Within HSE, TiNi2 (Cmcm) (+2% uniaxial strain along [010], other dimensions held) is found to have a calculated band gap of 0.00 eV.

Within rev-vdW-DF2, trigonal HfMoS₃Te (P3m1, #156) (under biaxial strain of +1.6% in the (0001) plane) is found to have a volume of 21.9 Å³ per atom.

Within GGA-PBEsol, Ba2Ga3Si (P-6m2) is found to have a formation energy of -0.49 eV per atom.

Within r²SCAN, Cd2MgBeS2Se2 (Pm) is found to have a volume of 23.3 Å³ per atom.

LiAlS2 (R-3m) was studied in AM05, where its calculated band gap equals 2.00 eV.

tetragonal AgAsF₄ (P4/mmm, #123) was studied in SevenNet-l3i5 (machine-learned potential), where its formation energy equals -1.58 eV per atom.

Within HSE, RbB3S5 (P1) (on the lattice of KB3S5) is found to have a calculated smallest direct gap of 3.580 eV.

Within GGA-PBEsol, tetragonal CuAlO₂ (I-42d, #122) is found to have a density of states within about 0.2 eV of the Fermi level of 0.521 states/eV per atom.

Within AM05, monoclinic Mg₂Zn₂SeTe₃ (Cm, #8) is found to have a formation energy of -0.59 eV per atom.

tetragonal TaCu₂ (I4/mmm, #139) was studied in HSEsol, where its density of states within about 0.2 eV of the Fermi level equals 0.681 states/eV per atom and its mean Fermi velocity equals 5.998 10⁵ m/s.

TiRhAs (F-43m) was studied in r²SCAN, where its bulk modulus equals 170 GPa.

L12 TiZn₃ (Pm-3m, #221) was studied in DFT-LDA, where its elastic constant C44 equals 90.23 GPa, its Poisson's ratio (Hill average) equals 0.313, its longitudinal speed of sound in a polycrystal equals 5.208 km/s, its transverse speed of sound in a polycrystal equals 2.719 km/s and its elastic Debye temperature equals 377.1 K.

monoclinic ZnV₂O₆ (C2, #5) (+1.5% biaxial strain parallel to (100), zero out-of-plane strain) was studied in PBEsol+DMFT, where its largest lasting moment of a d shell in the paramagnet equals 0.045 μB and its largest instantaneous moment of a d shell equals 1.468 μB.

Within r²SCAN, monoclinic Si₆CSn₂Ge₃ (C2, #5) (+1.6% biaxial strain parallel to (001), zero out-of-plane strain) is found to have a lowest optical phonon at the zone centre (negative if imaginary) of 82.85 cm⁻¹.

Within HSE, rhombohedral NaBiHf₂O₆ (R3, #146) (remark: without LO-TO splitting) is found to have a highest zone-center phonon of 805 cm⁻¹.

scheelite SrWO₄ (I4₁/a, #88) (under uniaxial strain of +1.6% in the [110] direction) was studied in r²SCAN, where its static dielectric constant equals 8.8. In experiments on unstrained SrWO4 (I41/a), the static permittivity is 7.9 (ceramic, microwave frequency).

Within SevenNet-0 (machine-learned potential), tetragonal TiNbMoAl (P4mm, #99) (+5.4% shear, axes [001] and [110]) (remark: without LO-TO splitting) is found to have a highest zone-center phonon of 278 cm⁻¹.

orthorhombic Ti₅Te (Cmmm, #65) (under 16 GPa pressure) was studied in GGA-PBEsol, where its volume equals 15.3 Å³ per atom.

TiGe (Cmcm) (on the lattice of ZrGe) was studied in GGA-PBEsol, where its calculated band gap equals 0.00 eV.

tetragonal Lu₃FeSb (P4/mmm, #123) (lattice fixed to that of La₃FeSb) was studied in HSEsol (remark: without LO-TO splitting), where its highest zone-center phonon equals 167 cm⁻¹.

Within PBEsol+D3(BJ), MgCd2O3 (P-3m1) (-0.75% biaxial strain in the (0001) plane) is found to have a calculated band gap of 0.63 eV.

Within HSE, tetragonal BaMgBiF (P4/nmm, #129) (under biaxial strain of -1% in the (001) plane) is found to have a calculated smallest direct gap of 1.532 eV. Measurements on unstrained BaMgBiF (LaOAgS-type (1111) tetragonal, P4/nmm) find a band gap of 0.9 eV (powder, diffuse reflectance).

orthorhombic Ga₃AlBSb₅ (Imm2, #44) was studied in PET-MAD-S 1.6 (machine-learned potential), where its bulk modulus equals 57 GPa.

orthorhombic SrCu₃O₄ (Cmmm, #65) (uniaxial strain ∥ [010]: -1.5%, transverse dimensions constant) was studied in GGA-PBEsol, where its magnetic moment equals 0.04 μB per atom.

Within DFT-LDA, CaLaSi2 (Amm2) is found to have a density of states within about 0.2 eV of the Fermi level of 0.601 states/eV per atom and a mean Fermi velocity of 3.166 10⁵ m/s.

Within GGA-PBEsol, monoclinic Cu₂ZnSiS₂Se₂ (C2, #5) (remark: doubtful) is found to have a static dielectric constant of 11.2.

orthorhombic VPdGeSi (Pmn2₁, #31) (lattice fixed to that of HfPdGeSi) was studied in r²SCAN, where its magnetic moment equals 0.53 μB per atom.

Within GGA-PBEsol, tetragonal TiNbN (P4/nmm, #129) is found to have a density of states within about 0.4 eV of the Fermi level of 0.573 states/eV per atom and a highest zone-centre vibration of the computed cell of 608.2 cm⁻¹.

tetragonal Cu₄ZrS₄ (I-42m, #121) (under biaxial strain of +1.6% in the (110) plane) was studied in r²SCAN+D3(BJ), where its volume equals 18.3 Å³ per atom.

cubic Au₂As (Fm-3m, #225) was studied in PET-OMAD-S (machine-learned potential), where its volume equals 19.7 Å³ per atom.

Cd2Zn3S2Se3 (R3m) was studied in PET-OMat-S (machine-learned potential) (remark: without LO-TO splitting), where its highest zone-center phonon equals 306 cm⁻¹.

Within PET-OMat-S+D3(BJ) (machine-learned potential), luzonite-type In₀.₂₅Ga₀.₇₅As is found to have a volume of 24.3 Å³ per atom.